First-principles data

Cr2RhPt (Cmmm), using the V2RhPt cell parameters / TPSS / near-Fermi-level density of states (DOS, window half-width ≈ 0.2 eV) 1.114 states/eV per atom / average Fermi velocity 3.410 10⁵ m/s / near-EF spin polarization 23.80 % / largest on-site spin moment 0.814 Bohr magnetons
ZrPt2Se6 (C2/m), (001) biaxial strain, ε = -1.2% / HSE06+D3 / mean atomic volume 22.7 Å³ per atom
antifluorite K2ReCl6 (Fm-3m), ε_[001] = +1.5%, uniaxial / GW (G0W0 from r2SCAN) (remark: not the ground state) / calculated VBM–CBM gap 3.76 eV
ZrTi2Ta6 (C2/m) / HISS / mean atomic volume 18.5 Å³ per atom
ordered Hg0.4Zn0.6S0.2Se0.8 (R3m) / hybrid DFT (HSE06) / cell length a 4.121 Å / lattice constant c 50.79 Å / mass density 6.304 g/cm^3 / nearest-neighbor distance averaged over all atoms 2.485 Å
Y3MnAl3Pb2 (P-62m) / AM05 / calculated VBM–CBM gap 0.00 eV
SrLa2SnO6 (R3), (0001) biaxial strain, ε = -1% / MACE-MPA-0 (machine-learned potential) / strain energy 2.280 meV/atom / mean in-plane normal stress in the tension-positive convention -2.255 GPa
AuInGeSe4 (I-4) / DFT (r2SCAN) / electron band mass 0.11 m₀
Fe7Sn (I4/mmm), ε_[001] = -3%, uniaxial / DFT (PBEsol) / average Poisson strain 1.260 %
KYIn2Cl6 (R3), R3 ordering, 40% unlike pairs / DD-PBE0 (remark: doubtful: a label or description may not fit the structure that was computed) / calculated VBM–CBM gap 4.92 eV
RhCu3Ag2 (Amm2) / hybrid DFT (HSE06) / near-Fermi-level density of states (DOS, window half-width ≈ 0.2 eV) 0.238 states/eV per atom
HgAsN (P3m1) / DFT (LDA) / near-Fermi-level density of states (DOS, window half-width ≈ 0.2 eV) 0.170 states/eV per atom / average Fermi velocity 4.381 10⁵ m/s
CsAuF4 (P4/mmm) / DFT (LDA) / formation energy per atom -1.87 eV/atom
Nb7Mo (P4/mmm) / DFT (PBEsol) / compression modulus 192 GPa
ordered In0.75Ga0.25Sb (I-42m), ε_[110] = +1%, uniaxial / PET-MAD-S 1.6 (machine-learned potential) / mean atomic volume 33.5 Å³ per atom
Mn3Pt12Cu (P4/mmm) / DFT (r2SCAN) / cell length a 3.896 Å / lattice constant c 15.60 Å / mass density 18.02 g/cm^3 / nearest-neighbor distance averaged over all atoms 2.748 Å
Sr4TiRuO8 (Cmmm) / DFT (r2SCAN) / cell length a 5.560 Å / b lattice parameter 12.49 Å / lattice constant c 5.558 Å / mass density 5.397 g/cm^3 / nearest-neighbor distance averaged over all atoms 2.109 Å
CaCoAs2 (P4/nmm), at 6 GPa / PET-OMat-S (machine-learned potential) / mean atomic volume 17.8 Å³ per atom
Ca3Nb2O8 (R-3m) / TASK / hole effective mass mh* harmonically averaged over directions 1.981 m₀
CsNa2Sb (R3m) / hybrid DFT (HSE06) / formation energy per atom -0.46 eV/atom
PdS2Br6 (P-1), at 8 GPa / GLLB-SC / electron band mass 0.40 m₀
CoZn3 (I4/mmm), using the CoNi3 cell parameters / HISS / calculated VBM–CBM gap 0.00 eV
C10H6Te2 (P-1), (001) biaxial strain, ε = -1.2% / r2SCAN+D3(BJ) / mean atomic volume 12.3 Å³ per atom [experiment: unstrained C10H6Te2 (P-1): volume = 13.11 Å³/atom (298 K, diffraction)]
Ta5Nb4 (I4/mmm) / PET-OMat-S (machine-learned potential) (remark: without LO-TO splitting) / highest Γ-point phonon frequency 171 cm-1